SevenNet-0 (machine-learned potential) run on LaGa2 in P6/mmm finished: cell volume per atom = 24.1 Å^3/atom [expt.: volume 23.72 Å³/atom (293 K, diffraction)]
PET-OMat-S (machine-learned potential) run on MoPt2Si3 in Pmc21, -2.25% uniaxial strain along [001], other dimensions held finished: strain energy per atom = 7.436 meV atom⁻¹, applied uniaxial stress (σ > 0 for tension) = -7.337 GPa
PBEsol run on Ni2CuSn in Fm-3m finished: cell volume per atom = 13.0 Å^3/atom [expt.: volume 13.05 Å³/atom (diffraction)]
PBEsol run on Sr2TiN2F2 in I4/mmm, 10 GPa finished: cell volume per atom = 13.5 Å^3/atom
PBE+D3(BJ) run on TiSeS in P-3m1 finished: DOS near E_F (about ±0.2 eV) = 0.275 states/eV per atom, G_H = 33.85 GPa, Young's modulus E in the Hill approximation = 81.29 GPa, C11 = 131.6 GPa, C12 = 26.40 GPa, C13 = 14.79 GPa
PET-OMat-S (machine-learned potential) run on FeNiB2 in Imma finished: cell volume per atom = 7.9 Å^3/atom
WC run on ZrTi2MoSi8 in C222 (remark: doubtful: it includes the strain energy of another functional's geometry) finished: heat of formation = -0.60 eV per atom
LAK run on LiGaSiO4 in C2/m finished: electron effective mass m* = 0.43 m_e